First-principles data

formula; space group; case; experiment; functional; remark; result
laitakarite (Bi4Se3); R-3m; O substituting for Se (3-fold site), 1 in 12; -; HISS; -; calculated energy gap between occupied and unoccupied states 0.000 eV
Cu1 Ga1 Y2; Fm3̄m; (110) surface plane, d_slab = 9.9 Å; -; r2SCAN+SOC; doubtful; density of states N(E) averaged over approximately EF ± 0.2 eV 0.672 states/eV per atom
Bi1 Na2 Rb1; Pmmn; (010) surface plane, d_slab = 10.8 Å; -; GGA-PBEsol; -; valence band maximum below the vacuum level 2.80 eV
Al3 Co4 Ti2; P3̄m1; neutral Co monovacancy (8-fold site), cell size N_atoms = 36; -; GGA-PBEsol; -; "density of states N(E) averaged over approximately EF ± 0.4 eV 0.698 states/eV per atom; spin polarization ratio near the Fermi energy 1.81 %; net magnetic moment of the simulation cell (spin only) 0.509 μ_B; largest atomic spin magnetic moment 0.111 μ_B"
Se4 Zr3; -; (001) film, ≈12 Å thick, Se → Te substitution at the outermost Se sites; -; r²SCAN; -; density of states N(E) averaged over approximately EF ± 0.2 eV 0.378 states/eV per atom
Al6 As4 Ga1 P3; C2/m; Be replacing Al (next to 5 As and 1 P), substituted fraction x = 1/18; -; GAM; doubtful: it includes the strain energy of another functional's geometry; ΔE_sub 0.48 eV
NbPd9Ag2; P4/mmm; neutral Pd-on-Ag antisite, 24-atom cell, from the pure elements; -; r²SCAN; -; formation energy E_f 0.00 eV
Zr2IrNi3Si4; P-4m2; neutral Ir vacancy, 40-atom cell, from the pure elements; -; SOGGA; doubtful: it includes the strain energy of another functional's geometry; formation energy E_f 2.26 eV
S2 Ti1; P6₃mc; sheet, 5-layer stack; S2 Ti1 (P-3m1): band gap 1.0 eV (film, 1 layer, ARPES); optPBE-vdW; doubtful: the gap is so narrow that the bands may be crossed or inverted; calculated energy band gap 0.05 eV
Ag1 I1 In2 Te3; Cm; (010) surface plane, d_slab = 11.1 Å; -; MS-PBEl; -; valence band maximum below the vacuum level 5.04 eV
Pt3 S2 Se3 Te1; Cm; -; -; vdW-DF-C09; doubtful: it includes the strain energy of another functional's geometry; ΔE_mix vs. Cm Pt₃TeS₅ and Cm Pt₃TeSe₅ 11.55 meV per atom
Ga2 In3 P4 Sb1; Cm; (010) surface plane, d_slab = 4.1 Å; -; r2SCAN+D3(BJ)-ATM; -; conduction band minimum below the vacuum level 3.53 eV